{"compound": "ZnSiO₃", "space_group": "R32", "method": "revPBE+D3", "remark": "doubtful", "directionally averaged hole effective mass (harmonic mean) [m0]": 2.277}
{"compound": "CuSn₄", "space_group": "Ccce", "method": "PET-OMAD-S (machine-learned potential)", "B0 [GPa]": 56}
{"compound": "ordered WS₀.₇₅Se₁.₂₅", "space_group": "P3m1", "system": "neutral antisite selenium on the tungsten sublattice (site 3 of 4), supercell size: 36 atoms, reference: pure elements", "method": "DFT (PBE)", "remark": "doubtful: it includes the strain energy of another functional's geometry", "formation enthalpy [eV]": 5.41}
{"compound": "zinc-blende SiGe", "space_group": "F-43m", "system": "(110) surface, 9.8 Å film, hydrogen-capped", "method": "MACE-MPA-0 (machine-learned potential)", "excess energy per unit surface area vs. the bulk and free H₂ molecules [J m-2]": 0.153}
{"compound": "rutile HfO₂", "method": "DFT (PBEsol)", "volume per atom [Å3/atom]": 12.3, "experiment": "HfO2 (P21/c): volume = 11.53 Å³/atom (diffraction)"}
{"compound": "InGa3O6", "space_group": "R3", "method": "WC", "calculated VBM–CBM gap [eV]": 2.12, "experiment": "In0.5Ga1.5O3 (alloy, monoclinic beta-Ga2O3 type (dominant), C2/m): band gap = 4.55 eV (film)"}
{"compound": "Y₂InCu", "space_group": "P4/mmm", "method": "TPSS", "remark": "doubtful: it includes the strain energy of another functional's geometry", "energy of mixing ΔE_mix (reference states: YCu and YIn, both in space group Pm-3m) [meV atom⁻¹]": 61.73}
{"compound": "Ga₃Te₂Se", "space_group": "Cm", "system": "2D slab, N = 2 layers", "method": "MACE-MPA-0+D3(BJ) (machine-learned potential)", "cleaving energy [J m-2]": 0.33}
{"compound": "ordered Hf₀.₅Zr₀.₅O₂", "space_group": "P-4m2", "system": "neutral missing hafnium atom, cell size N_atoms = 24", "method": "DFT-LDA", "total spin magnetic moment of the cell [Bohr magnetons]": 4, "maximum spin magnetic moment on a single atom [Bohr magnetons]": 0.663}
{"compound": "cristobalite-like GeSe₂", "space_group": "I-42d", "system": "(110) facet, t_film = 8.2 Å", "method": "HSE06@PBE", "calculated VBM–CBM gap [eV]": 2.37, "experiment": "bulk GeSe2 (amorphous): optical gap = 2.18 eV (298 K, Tauc gap)"}
{"compound": "bcc Fe", "system": "(001) facet, t_film = 18.5 Å", "method": "PET-OMat-S (machine-learned potential)", "surface energy per unit area [J m-2]": 2.67, "experiment": "Fe (Im-3m): mean surface energy = 2.1 J/m² (generally measured just below the melting point)"}
{"compound": "ordered GaSe₀.₅S₀.₅", "space_group": "P-3m1", "method": "PBE+D3(BJ)", "volume per atom [Å3/atom]": 23.2}
{"compound": "ordered InSe₀.₅S₀.₅", "space_group": "P3m1", "method": "r2SCAN+D3(BJ)", "remark": "doubtful: it includes the strain energy of another functional's geometry", "formation energy [eV per atom]": -0.71}
{"compound": "ScTaO₄", "space_group": "C2/m", "method": "DFT (PBEsol)", "remark": "doubtful", "directionally averaged hole effective mass (harmonic mean) [m0]": 8.130}
{"compound": "PtPdSi", "space_group": "C2/m", "system": "(100) facet, t_film = 9.8 Å", "method": "r2SCAN meta-GGA", "remark": "doubtful: it includes the strain energy of another functional's geometry", "surface energy per unit area [J m-2]": 1.27}
{"compound": "PbSnSeTe", "space_group": "R3m", "system": "(11-20) facet, t_film = 4.5 Å", "method": "PET-MAD-S 1.6 (machine-learned potential)", "surface energy per unit area [J m-2]": 0.19}
{"compound": "ReVS₃Te", "space_group": "Pmn2₁", "system": "2D slab, N = 2 layers", "method": "DFT-LDA", "remark": "doubtful: so small a gap may close between the k-points", "calculated VBM–CBM gap [eV]": 0.02}
{"compound": "Al₂Si₂O₇", "space_group": "C2/c", "system": "(001) facet, t_film = 13.2 Å", "method": "DFT (PBE)", "electron affinity [eV]": 1.83}
{"compound": "4H-SiC", "system": "(10-10) facet, 10.7 Å film with H-terminated surfaces", "method": "r2SCAN meta-GGA", "excess energy per unit surface area vs. the bulk and free H₂ molecules [J m-2]": -0.011}
{"compound": "wurtzite InP", "system": "(10-10) facet, t_film = 7.1 Å", "method": "PBE+D3", "surface energy per unit area [J m-2]": 0.68, "experiment": "InP (F-43m): surface energy = 0.86 J/m² (single crystal, (110) face, indentation bend fracture)"}
{"compound": "InGa₂SbBi₂", "space_group": "P3m1", "system": "neutral antisite bismuth on the indium sublattice, supercell size: 24 atoms, reference: pure elements", "method": "DFT (PBEsol)", "formation enthalpy [eV]": 1.03}
{"compound": "TiVGe₂", "space_group": "Imm2", "method": "DFT (PBEsol)", "DOS within ~0.2 eV of EF [states/eV per atom]": 0.688, "mean Fermi speed [10⁵ m/s]": 3.561, "shear modulus (VRH average) [GPa]": 36.90, "Young's modulus (Voigt–Reuss–Hill average) [GPa]": 101.9, "Poisson's ratio (Hill)": 0.381, "isotropic aggregate VP [km s⁻¹]": 5.307}
{"compound": "TiSnSSe₃", "space_group": "Cm", "system": "2D slab, N = 2 layers", "method": "PBE+D3(BJ)", "mean nearest-neighbour distance [Å]": 2.542, "thickness between the outermost atoms [Å]": 9.198, "mean interlayer d-spacing [Å]": 5.990}
{"compound": "Ti₈C₅", "space_group": "R-3m", "system": "neutral missing carbon atom (site 1 of 3), cell size N_atoms = 26", "method": "r2SCAN meta-GGA", "DOS within ~0.4 eV of EF [states/eV per atom]": 0.563}
{"compound": "GeSi₅P₇N", "space_group": "Pm", "method": "PET-OMat-S (machine-learned potential)", "maximum zone-centre vibrational frequency of the computational cell [cm⁻¹]": 829.5}
{"compound": "Li2Pd4ZnSn", "space_group": "R-3m", "system": "Ag substituting for Zn, 1 in 4", "method": "PET-OMAD-S (machine-learned potential)", "substitution energy E_sub [eV]": 1.13}
{"compound": "CdZn₅S₃Te₃", "space_group": "P3m1", "system": "neutral antisite tellurium on the sulfur sublattice (site 3 of 3), supercell size: 36 atoms, reference: pure elements", "method": "MACE-MPA-0 (machine-learned potential)", "formation enthalpy [eV]": 0.28}
{"compound": "LaPd₂Sb₂", "space_group": "P4/nmm", "method": "rev-vdW-DF2", "DOS within ~0.2 eV of EF [states/eV per atom]": 0.356}
{"compound": "Ga₃TeSe₂", "system": "2D slab", "method": "DFT-LDA", "electron affinity [eV]": 4.16}
{"compound": "Pd2PtCo3O6", "space_group": "C2/m", "system": "(100) surface, 14.7 Å film", "method": "DFT (PBEsol)", "DOS within ~0.2 eV of EF [states/eV per atom]": 0.441}
{"compound": "InGa₃Se₂S₂", "space_group": "P3m1", "system": "neutral antisite sulfur on the selenium sublattice (next to 3 In), supercell size: 32 atoms, reference: pure elements", "method": "DFT-LDA", "remark": "doubtful: it includes the strain energy of another functional's geometry", "formation enthalpy [eV]": -0.37}
{"compound": "NaScNCl", "space_group": "R3m", "system": "neutral missing nitrogen atom, supercell size: 52 atoms, reference: pure elements", "method": "DFT (PBEsol)", "formation enthalpy [eV]": 4.22}